* Cd4SnS4Se in R3m: PET-OMat-S (machine-learned potential) (remark: without LO-TO splitting) highest zone-center phonon 239 cm-1
* ScHfP2 in R-3m: PET-MAD-S 1.6 (machine-learned potential) (remark: without LO-TO splitting) highest zone-center phonon 351 cm-1
* Ca2PtAs2 in C2/m: DFT-PBEsol (remark: without LO-TO splitting) highest zone-center phonon 264 cm-1
* NaIn2I3 in Immm: PET-OMat-S (machine-learned potential) (remark: without LO-TO splitting) highest zone-center phonon 115 cm-1
* Co4Cu in R-3m: MEAM (force field) (remark: without LO-TO splitting) highest zone-center phonon 262 cm-1
* In4AlN2As3 in R3m: PET-OMat-S (machine-learned potential) (remark: without LO-TO splitting) highest zone-center phonon 667 cm-1
* HfTi2Al4 in I4/mmm: PET-OMAD-S (machine-learned potential) (remark: without LO-TO splitting) highest zone-center phonon 401 cm-1
* TiAu3Zn2 in P4/mmm: DFT-PBEsol (remark: without LO-TO splitting) highest zone-center phonon 220 cm-1
* TlAsTe2 in R3m: DFT-PBEsol (remark: without LO-TO splitting) highest zone-center phonon 173 cm-1
* CoPd5 in Cmmm: DFT-PBEsol (remark: without LO-TO splitting) highest zone-center phonon 234 cm-1
* Cd2HgS2Se in Cmc2_1: Stillinger-Weber (force field) (remark: without LO-TO splitting) highest zone-center phonon 368 cm-1
* Co5Ni2 in C2/m: PET-OMat-S (machine-learned potential) (remark: without LO-TO splitting) highest zone-center phonon 254 cm-1
* Cs2N3Br in P4/mbm: DFT-PBEsol (remark: without LO-TO splitting) highest zone-center phonon 2090 cm-1
* ordered Rb2S0.5Se0.5 in P4/mmm: PET-OMat-S+D3(BJ) (machine-learned potential) (remark: without LO-TO splitting) highest zone-center phonon 158 cm-1
* SbP5 in P2_1/m: SevenNet-l3i5 (machine-learned potential) (remark: without LO-TO splitting) highest zone-center phonon 441 cm-1
* CsAu2P in Cmcm: MACE-MPA-0 (machine-learned potential) (remark: without LO-TO splitting) highest zone-center phonon 358 cm-1
* ordered Cd0.2Zn0.8S in Imm2: DFT-PBEsol (remark: without LO-TO splitting) highest zone-center phonon 331 cm-1
* Ag2CdSiS4 in I-42m: PET-MAD-S 1.6 (machine-learned potential) (remark: without LO-TO splitting) highest zone-center phonon 494 cm-1
* ZrRuIrAl in F-43m: DFT-PBEsol (remark: without LO-TO splitting) highest zone-center phonon 286 cm-1
* Ti4CuAl3 in R3m: EAM (force field) (remark: without LO-TO splitting) highest zone-center phonon 284 cm-1
* YTaO4 in Pmn21: DFT-PBEsol (remark: without LO-TO splitting) highest zone-center phonon 795 cm-1 [expt.: YTaO4 (C2/c): highest zone-centre phonon = 825 cm⁻¹ (powder, Raman at room temperature)]
* Y4ScSb5 in I4/m: SevenNet-l3i5 (machine-learned potential) (remark: without LO-TO splitting) highest zone-center phonon 179 cm-1
* SrLaCoH6 in F-43m: PET-OMat-S (machine-learned potential) (remark: without LO-TO splitting) highest zone-center phonon 1231 cm-1
* RhCo4Al5 in P4/mmm: PET-OMat-S (machine-learned potential) (remark: without LO-TO splitting) highest zone-center phonon 393 cm-1